ScAlO3 (Pmc21); r²SCAN+rVV10; hole mass (harmonic mean over directions): 1.014 m_e
TiMo₃Si₂C₆ (#156), +0.75% strain applied along the [0001] axis; MACE-MPA-0 (machine-learned potential) (remark: without LO-TO splitting); top optical phonon: 651 cm⁻¹
Hf₅Si (hafnium silicide) (#155); HSE12s; density of states within about 0.2 eV of the Fermi level: 0.480 states/eV per atom
SnBeSe₂ (tin beryllium selenide) (#186); rVV10; energy of formation: -0.5 eV per atom
TaWCSe₂ (#156); rev-vdW-DF2; bulk modulus: 68 GPa
LaFe2Al (R-3m); HSE (remark: doubtful); bulk modulus: 60 GPa
delafossite silver aluminate (#166); AFQMC; cohesive energy: 5.186 eV/atom
antifluorite lithium telluride (#225); SevenNet-0 (machine-learned potential); lowest optical phonon at the zone centre (negative if imaginary): 208.9 cm⁻¹
HHgOF (#62); SevenNet-l3i5 (machine-learned potential); energy of formation: -1.0 eV per atom
2H-tungsten diselenide (#194), (0001) plane strained biaxially by +3%; rVV10; energy relative to the unstrained cell: 23.09 meV/atom; mean in-plane stress, positive in tension: 5.508 GPa
β-V2O5 (P21/m), +1.2% biaxial strain in the (001) plane; SCAN+rVV10; volume: 11 Å³ per atom [experiment: unstrained V2O5 (Pmmn): volume = 12.65 Å³/atom (diffraction)]
GaAlPSb (#115), under 1.5 GPa pressure; MS0; volume: 24 Å³ per atom